Simulation summary

ScAgSeTe in R-3m, external pressure of 1 GPa by HSE06 hybrid DFT -> calculated band gap E_g 1.75 eV
ordered WSi0.75Ge1.25 in Imm2, external pressure of 15 GPa by HISS+SOC -> calculated band gap E_g 0.00 eV
cadmium nitride in C2/m by HSE06 hybrid DFT -> calculated band gap E_g 0.00 eV
RbPtO6Cl in P312 by HSE06 hybrid DFT -> calculated band gap E_g 3.50 eV
Na2SnTeO6 in R3, +1% [0001] uniaxial strain by DD-RSH-CAM -> calculated band gap E_g 6.59 eV
ScGaAl2N4 in Pm, (100) plane strained biaxially by -1.5% by MGGAC -> calculated band gap E_g 3.95 eV
CuPS3 in P4_2/mnm by HSE06 hybrid DFT -> calculated band gap E_g 2.26 eV; vs experimental value: band gap 2.2 eV (298 K, UV-vis diffuse reflectance)
CsMgSbCl6 in P312 by DD-RSH-CAM -> calculated band gap E_g 5.88 eV